First-principles data

B3N2P in Cm | GFN1-xTB (tight binding) | bulk modulus: 174 GPa
rock-salt TiC in Fm-3m, +2% biaxial strain in the (111) plane | MEAM (force field) | energy relative to the unstrained cell: 11.60 meV/atom | mean in-plane stress, positive in tension: 8.337 GPa
Rb1 S1 Se1 Ti1 in Pmm2, orthorhombic | DFT (LDA) | density of states within about 0.2 eV of the Fermi level: 0.788 states/eV per atom | mean Fermi velocity: 1.355 10⁵ m/s | spin polarisation near the Fermi level: 59.01 % | largest spin moment on one atom: 0.725 μB
Cr2 Ge1 Se6 Si1 in R3, rhombohedral | DFT (LDA) | largest spin moment on one atom: 3.274 μB
Hf2 S6 Ti1, two-dimensional (2D) nanosheet | DFT-PBEsol | electron affinity: 5.59 eV
La1 Nb1 O7 Ti2 in Cmcm, orthorhombic, on the lattice of LaY2NbO7 | optB88-vdW | largest spin moment on one atom: 0.608 μB
MoSeTe in P3m1, +3% shear strain between [11-20] and [0001] | DFT (LDA) (remark: doubtful: the gap is so narrow that the bands may be crossed or inverted) | calculated band gap: 0.03 eV
N2 Nb1 Ti1 in P4/mmm, tetragonal | DFT-PBEsol | volume: 9.9 Å³ per atom
Ge2 La1 Ni2 in I4/mmm, tetragonal | DFT-PBEsol | lattice constant a: 4.154 Å | lattice constant c: 9.782 Å | density: 7.902 g/cm³ | mean distance to the nearest neighbour: 2.533 Å [experiment: a = 4.186, c = 9.904 Å (ThCr2Si2-type body-centred tetragonal, 300 K, powder XRD)]
Cu1 La1 Mn1 in Imma, orthorhombic | AM05 (remark: not the ground state; doubtful: it includes the strain energy of another functional's geometry) | energy of formation: 0.19 eV per atom
Nb1 O5 V1 in Cm, monoclinic, +1.6% biaxial strain in the (001) plane, other dimensions held | DFT-PBEsol | hole mass (harmonic mean over directions): 2.148 m_e | energy relative to the unstrained cell: 7.592 meV/atom | mean in-plane stress, positive in tension: 6.110 GPa
Cl1 Sc1 Te1, two-dimensional (2D) nanosheet, +2% uniaxial strain along a shortest lattice vector, other dimensions held | DFT (LDA) | hole mass (harmonic mean over directions): 1.548 m_e
In1 O6 V3 in R3, rhombohedral, spins alternating (10-10) planes | DFT-PBE | density: 2.620 g/cm³ | mean distance to the nearest neighbour: 1.767 Å
C5 Pb1 Si4 in R3m, rhombohedral, -3.6% biaxial strain in the (0001) plane | GFN1-xTB (tight binding) | volume: 11.6 Å³ per atom
GeSi2O6 in C2, +1% biaxial strain in the (001) plane | DFT-PBE | energy relative to the unstrained cell: 0.447 meV/atom | mean in-plane stress, positive in tension: 0.750 GPa
Lu1 Pt1 Ta1 Zn1 in P4mm, tetragonal, on the lattice of ZrTaPtZn | DFT (r2SCAN) | density of states within about 0.2 eV of the Fermi level: 0.743 states/eV per atom | mean Fermi velocity: 4.106 10⁵ m/s
Nb1 O2 in I41/amd, tetragonal, +3% uniaxial strain along [001], other dimensions held | DFT-PBEsol | mean distance to the nearest neighbour: 2.002 Å | shortest distance from O to its first shell of neighbours: 2.002 Å | longest distance from O to its first shell of neighbours: 2.168 Å
Ge1 Mo1 S8 Y2 in I-4m2, tetragonal, -3% biaxial strain in the (001) plane | DFT-PBEsol | volume: 23.2 Å³ per atom
Mg3 P2 in P-3m1, trigonal | PET-OMAD-S (machine-learned potential) (remark: without LO-TO splitting) | top optical phonon: 337 cm⁻¹
ZB InP | DFT-PBEsol | hole mass (harmonic mean over directions): 0.113 m_e [experiment: hole mass 0.64 m_e (weighted average)]
Cd5 S4 Te1 in I-4m2, tetragonal, on the lattice of Hg5S4Te | DFT-PBEsol | calculated smallest direct gap: 0.413 eV [experiment: CdS0.8Te0.2 (alloy, wurtzite, P63mc): optical gap 2.0 eV (film, direct allowed transition, optical transmission)]
Cr1 Fe1 Ge1 Si1 in P21, monoclinic, +1% biaxial strain in the (100) plane | MACE-MPA-0 (machine-learned potential) | energy relative to the unstrained cell: 1.982 meV/atom | mean in-plane stress, positive in tension: 2.512 GPa
ScTiO3 in Pm-3m, at 4 GPa | DFT (LDA) | volume: 10.5 Å³ per atom
S1 Se3 Ti2, two-dimensional (2D) nanosheet | DFT-PBEsol | density of states within about 0.2 eV of the Fermi level: 0.244 states/eV per atom